Computed values

In experiments on unstrained GeTe (R3m), the optical gap is 0.8 eV (crystalline, approximate absorption edge, probably Burstein-shifted above the true gap). With HSE06@PBE, we obtain for rhombohedral GeTe ((0001) in-plane biaxial strain of -1.6%) a calculated E_gap of 0.6 eV.
Experiment gives Ga2PAs (alloy, F-43m) a band gap of 2.0 eV (300 K). With GW (G0W0 from PBE), we obtain for CuAu-ordered Ga2PAs a calculated E_gap of 1.7 eV.